compound, symmetry, theory, result, expt.
monoclinic ordered In0.5GaAl0.5S3, "Cm, monoclinic", DFT-PBE, density 3.769 g/cm³; mean distance to the nearest neighbour 2.343 Å; lattice constant a 16.02 Å; lattice constant b 3.721 Å; lattice constant c 7.154 Å; β of the conventional cell 101.9 °, -
cubic GeSe2, "Pa-3, cubic", rVV10, density 4.852 g/cm³; mean distance to the nearest neighbour 2.579 Å; lattice constant a 6.809 Å; shortest distance from Ge to another atom 2.879 Å, GeSe2 (amorphous): density = 4.16 g/cm³ (293 K)
rhombohedral ordered In0.4Ga0.6As0.6P0.4, "R3m, rhombohedral", DFT (LDA), density 5.198 g/cm³; mean distance to the nearest neighbour 2.433 Å; lattice constant a 4.030 Å; lattice constant c 49.43 Å; mean distance from the P site to its 4 nearest neighbours 2.477 Å, -
epsilon-InSe, -, PBE+D3(BJ), density 5.545 g/cm³; mean distance to the nearest neighbour 2.655 Å; lattice constant a 4.023 Å; lattice constant c 16.56 Å; shortest distance from In to another atom 2.655 Å, "a = 4.005, c = 16.64 Å (X-ray diffraction); InSe (phase not stated): density = 5560 kg/m³"